First-principles data

TiPO3, atomically thin sheet by DFT (LDA) (remark: doubtful) => DOS at the Fermi level 0.513 states/eV per atom, electron spin polarization in an energy window around EF -11.74 %, maximum site-projected spin moment 0.752 μB
monoclinic Ca3Al2N4 in C2/c by PET-MAD-S 1.6+D3(BJ) (machine-learned potential) => volume 13.1 A^3/atom; vs experiment: volume 13.42 Å³/atom (293 K, diffraction)
cubic MoCrSe6 in Fm-3m by PET-OMat-S (machine-learned potential) => elastic stiffness c11 104.0 GPa, elastic stiffness c12 24.76 GPa, elastic stiffness c44 -5.13 GPa
tetragonal Cu6PtGa in P4/mmm by RPBE => density of states N(E) averaged over approximately EF ± 0.2 eV 0.345 states/eV per atom
orthorhombic KLiAgI3 in Pmm2 by PBE+D3 => theoretical band gap 2.43 eV
CsW2CrO7 in P21 by PBE+U => maximum site-projected spin moment 3.770 μB
rhombohedral ZrTaC2 in R-3m by DFT-PBE => density of states N(E) averaged over approximately EF ± 0.2 eV 0.245 states/eV per atom
Hf3P2S3 in P-62m by SevenNet-l3i5 (machine-learned potential) => volume 19.3 A^3/atom
hexagonal diamond Si in P63/mmc by EDIP (force field) => G_VRH 64.45 GPa, Young's modulus (Voigt–Reuss–Hill average) 159.3 GPa, energy relative to the diamond cubic phase 0.000 meV/atom, polycrystalline Poisson's ratio ν (Hill average) 0.236, calculated Vickers hardness (empirical relation) 9.732 GPa, isotropic aggregate VP 8.946 km/s; vs experiment: Si (Fd-3m): shear modulus 63.7 GPa (300 K, sqrt(C44(C11-C12)/2) from single-crystal constants), Poisson's ratio 0.22 (298 K), Vickers hardness 11.7 GPa (175 g load), longitudinal speed of sound 8.43 km/s (approximate, anisotropic); Si (phase not stated): Young's modulus 165 GPa (melt-infiltrated phase in SiC/SiC composite matrix, nanoindentation)
orthorhombic MoPtNi in Imm2, ε_[001] = -2%, uniaxial by DFT-PBE => theoretical band gap 0.00 eV
orthorhombic FeCoNi2B2 in Fmm2 by MS2 (remark: doubtful: it includes the strain energy of another functional's geometry) => formation energy per atom -0.19 eV atom⁻¹
wurtzite InSb by DFT-PBE (remark: without LO-TO splitting) => top zone-centre optical mode 166 cm⁻¹; vs experiment: InSb (zinc blende, F-43m): highest zone-centre phonon 180 cm⁻¹ (Raman spectroscopy)
trigonal AuGaSe2 in P3m1, constrained to the AuScSe2 lattice by PBE+D3(BJ) => average nearest-neighbor distance ⟨dNN⟩ 2.469 Å, mean Ga-site bond distance (CN = 7) 3.024 Å
Sb2S3, atomically thin sheet by DFT (LDA) => average nearest-neighbor distance ⟨dNN⟩ 2.673 Å, thickness excluding van der Waals radii 6.434 Å, a-axis length 3.825 Å, mean first-shell distance ⟨R⟩ for the S site 2.736 Å
orthorhombic Au3PdCu4Sn4 in Amm2, ε_[100] = -2.25%, uniaxial by DFT-PBE (remark: doubtful) => strain-induced change in total energy 3.928 meV/atom
strontiofluorite (SrF2), +1% (110) biaxial strain by DFT (LDA) (remark: without LO-TO splitting) => top zone-centre optical mode 302 cm⁻¹; vs experiment: unstrained SrF2 (fluorite, Fm-3m): highest zone-centre phonon 383 cm⁻¹ (300 K)